Computed values

| crystal | symmetry | system | theory | remark | highest Γ-point phonon frequency [cm⁻¹] | experimental value |
|---|---|---|---|---|---|---|
| MgCd₃S₃Se | #6 | - | PET-MAD-S 1.6 (machine-learned potential) | without LO-TO splitting | 323 | - |
| BaGaGeH | #156 | - | PBE+D3 | without LO-TO splitting | 1104 | - |
| CdCl2-type nickelous chloride | #166 | -3% (0001) biaxial strain | PBE+D3(BJ) | without LO-TO splitting | 267 | - |
| gamma-indium(II) selenide | - | under uniaxial strain of -3% in the [0001] direction | SevenNet-0+D3(BJ) (machine-learned potential) | without LO-TO splitting | 237 | unstrained InSe (γ (3R), R3m): highest zone-centre phonon 225 cm⁻¹ (single crystal, A1 nonpolar mode, Raman scattering) |
| CoNiF₄ | #14 | - | SevenNet-l3i5 (machine-learned potential) | without LO-TO splitting | 489 | - |
| NbP | P-6m2 | - | PW91 | without LO-TO splitting | 359 | NbP (non-centrosymmetric body-centred tetragonal (NbAs type), I41md): highest zone-centre phonon 389.2 cm⁻¹ (single crystal, 300 K, polarized micro-Raman) |
| K₂LiAs | #194 | - | DFT-PBEsol | without LO-TO splitting | 279 | - |
| Ge₂ZrSiO₆ | #25 | - | MACE-MPA-0 (machine-learned potential) | without LO-TO splitting | 912 | - |
| In₃AsSb₂ | #44 | under uniaxial strain of +1.5% in the [100] direction | DFT-PBEsol | without LO-TO splitting | 205 | - |
| PdNiZn₂ | #47 | strained +2.4% in shear between [100] and [001] | DFT-PBE | without LO-TO splitting | 221 | - |
| Be₂RuPt | #123 | under 6 GPa pressure | DFT-PBE | doubtful; without LO-TO splitting | 970 | - |
| ordered Ge₀.₅Sn₂.₅N₄ | #6 | - | DFT-PBE | without LO-TO splitting | 779 | - |
| Sn₃STe₂ | #164 | - | SevenNet-l3i5 (machine-learned potential) | without LO-TO splitting | 173 | - |
| Ga₃Al₂N₃Sb₂ | #160 | - | PET-OMat-S (machine-learned potential) | without LO-TO splitting | 637 | - |
| Hg₄S₂SeTe | #156 | - | DFT-PBEsol | without LO-TO splitting | 255 | - |
| B2 CaTl | - | strained +1.12% in shear between [001] and [110] | DFT-r2SCAN | without LO-TO splitting | 134 | - |
| collapsed tetragonal LaFe₂As₂ | - | - | AM05 | without LO-TO splitting | 326 | - |
| hafnium germanate | #119 | - | MACE-MPA-0 (machine-learned potential) | without LO-TO splitting | 698 | - |
| Pb₅C₃Ge₂ | #160 | - | PET-OMat-S (machine-learned potential) | without LO-TO splitting | 495 | - |
| PbAsO₃ | #225 | - | DFT-PBEsol | without LO-TO splitting | 600 | - |
| Ti₂InC MAX phase | - | under 3 GPa pressure | DFT-PBEsol | without LO-TO splitting | 664 | - |
| beta-molybdenum digermanide | #139 | biaxially strained by +1% in the (001) plane, cell otherwise fixed | DFT-PBEsol | without LO-TO splitting | 261 | - |
| cubic gallium monoarsenide | - | under uniaxial strain of -4.5% in the [111] direction | MS2 | without LO-TO splitting | 290 | unstrained GaAs (F-43m): highest zone-centre phonon 269.1 cm⁻¹ (polycrystal, 295 K, micro-Raman) |
| Sn₃Zn₂S₅ | #139 | - | DFT-r2SCAN | without LO-TO splitting | 311 | - |